DFT results

| Crystal | Symmetry | Theory | Result | experiment |
|---|---|---|---|---|
| orthorhombic Fe2Pt3AuNi2 | Pmm2 | EAM (force field) | bulk modulus B 196 GPa | - |
| R-Nb2O5 | C2/m | AM05 | volume 14.0 A^3/atom | volume = 14.64 Å³/atom (diffraction) |